formula, space group, case, functional, remark, result, measured
SiGe, Pmma, -3% biaxial strain in the (010) plane, GFN1-xTB (tight binding), -, E_strain 18.70 meV/atom; average of the two in-plane principal stresses (tension taken as positive) -4.221 GPa, -
Mg4SeTe3, R3m, -, GGA-PBEsol, -, formation energy -0.9 eV per atom, -
CsCl-type CoSi, -, -, RPBE, -, density of states within about 0.2 eV of the Fermi energy 0.818 states/eV per atom; average electron speed at the Fermi level 2.470 10⁵ m/s; spin polarization near E_F -58.27 %; maximum site-projected spin moment 0.610 Bohr magnetons, -
TaNbCo4, R-3m, -, PET-OMat-S (machine-learned potential), -, Voigt–Reuss–Hill shear modulus 114.7 GPa; modulus of elasticity (Hill average) 291.1 GPa; c11 370.9 GPa; c12 134.9 GPa; c13 123.9 GPa; c33 382.3 GPa, -
In2Ga3AlP6, P3m1, -, GGA-PBE, -, electron band mass 0.10 m_e, -
HfTi3C2N2, Pmm2, -, revTPSS, doubtful: it includes the strain energy of another functional's geometry, formation energy -1.4 eV per atom, -
hexagonal FeGe, -, -, GGA-PBE, -, magnetic moment per atom 0.7 μB per atom, "FeGe (cubic B20, P213): saturation moment per atom = 0.5 μB"
Si4GeSn3, Cmm2, +0.8% biaxial strain parallel to (001), GGA-PBEsol, -, volume 26 Å^3/atom, -
Ge5Si2C3, R3m, +1.2% shear strain between [0001] and [11-20], GGA-PBE, -, density of states within about 0.2 eV of the Fermi energy 0.185 states/eV per atom; E_strain 0.355 meV/atom; shear stress 0.538 GPa, -
Ag2Ga2SeS3, P1, +2.4% biaxial strain in the (001) plane, SevenNet-l3i5 (machine-learned potential), -, volume 24 Å^3/atom, -
HfSSe, C2/m, -, PBE+D3(BJ), -, unit-cell parameter a 13.46 Å; b-axis lattice constant 3.659 Å; cell length c 6.335 Å; mass per unit volume 6.929 g/cm3; average nearest-neighbor distance 2.583 Å; β (conventional cell) 117.1 deg, -
ZrSiC2, P3m1, -, GGA-PBEsol, -, unit-cell parameter a 3.316 Å; cell length c 11.05 Å; mass per unit volume 4.520 g/cm3; average nearest-neighbor distance 1.980 Å, -
SrSeO4, F-43m, -, GGA-PBEsol, doubtful, hole conductivity effective mass (directional harmonic mean) 1.828 m_e, -
La2FeTiO6, Fm-3m, -, GGA-PBE, -, magnetic moment per atom 0.2 μB per atom, -
Ni4Al3Sn, Im-3m, -, PET-OMat-S (machine-learned potential), -, volume 13 Å^3/atom, -
HfTa3C2N2, P3m1, -, GGA-PBE, -, unit-cell parameter a 3.085 Å; cell length c 11.36 Å; mass per unit volume 13.71 g/cm3; average nearest-neighbor distance 2.266 Å; shortest C nearest-neighbour distance 2.230 Å; first-shell C bond distance (max.) 2.308 Å, -
TlAlH4, P4/mmm, -, r2SCAN meta-GGA, doubtful: it includes the strain energy of another functional's geometry, formation energy 0.1 eV per atom, -
L10 NiFe, P4/mmm, "ε = +1.5% along [001], all other strain components zero", GGA-PBE, -, frequency of the lowest Γ-point optical mode (negative values denote imaginary frequencies) 192.7 1/cm, -
NbRu, P4/mmm, -, GGA-PBE, -, volume 16 Å^3/atom, volume = 15.21 Å³/atom (diffraction)
AlB3N4, Imm2, under 6 GPa, GFN1-xTB (tight binding), doubtful: the gap is so narrow that the bands may be inverted, hole conductivity effective mass (directional harmonic mean) 1.293 m_e, -
BaSrAl8, Cmmm, +1.6% uniaxial strain along [100], GGA-PBE, without LO-TO splitting, highest optical phonon frequency at Γ 348 1/cm, -
AgCrGe2O6, C2/c, -, PBE+U, -, maximum site-projected spin moment 2.940 Bohr magnetons, -
La2O2Se, P-3m1, -3% biaxial strain parallel to (0001), PET-OMat-S (machine-learned potential), -, E_strain 20.38 meV/atom; average of the two in-plane principal stresses (tension taken as positive) -5.487 GPa, -
ZrN, P63/mmc, -, GGA-PBE, -, density of states within about 0.2 eV of the Fermi energy 0.363 states/eV per atom, -